Task: estimate the PBEsol result for Mg2CdCo3O6 (space group R3, #146) (remark: not the ground state).
Answer: density 4.947 g cm⁻³, mean NN distance 1.965 Å, lattice parameter a 5.663 Å, cell length c 15.73 Å and mean distance between the cobalt site and the 4 closest atoms 1.968 Å

Q: What does PET-OMAD-S (machine-learned potential) give for PbSe (lead(II) selenide) (space group Fm-3m, #225) (using the PbS cell parameters)?
A: The VRH shear modulus G is 25.40 GPa, the polycrystalline Young's modulus (Hill) is 68.68 GPa, the C11 is 197.9 GPa, the C12 is 16.76 GPa, the C44 is 6.66 GPa and the Hill-averaged Poisson ratio is 0.352.
As measured, unstrained PbSe (Fm-3m) has a shear modulus of 26.2 GPa (isotropic average of measured elastic constants), a Young's modulus of 64.8 GPa, a C11 of 123.7 GPa (300 K), a C44 of 15.91 GPa (298 K) and a Poisson's ratio of 0.291 (isotropic average of measured elastic constants). As measured, unstrained PbSe (rock salt, Fm-3m) has a C12 of 19.3 GPa (298 K).

Task: estimate the GW (G0W0 from PBE) result for TiSiC2 (space group P3m1, #156).
Answer: calculated band gap 1.7 eV

Q: What does LDA give for BaPd5 (space group P6/mmm)?
A: The lowest optical-branch frequency at the BZ center (negative for an imaginary mode) is 62.72 cm-1.

Q: What does PW91 give for RbLuSeTe (space group Pmm2, #25) (remark: doubtful: it includes the strain energy of another functional's geometry)?
A: The heat of formation is -1.3 eV per atom.

Task: estimate the PBE result for LiAgCO3 (space group Pm, #6).
Answer: hole effective mass m_h* harmonically averaged over directions 1.162 m_e

Q: What does optB88-vdW give for SbBP2 (space group P-3m1, #164)?
A: The density of electronic states g(E) within roughly 0.2 eV on either side of the Fermi level is 0.273 states/eV per atom.

Q: What does LDA give for Zn3Sn2Se2Te3 (space group I4mm, #107) (under an applied pressure of 2 GPa)?
A: The density of electronic states g(E) within roughly 0.2 eV on either side of the Fermi level is 0.264 states/eV per atom.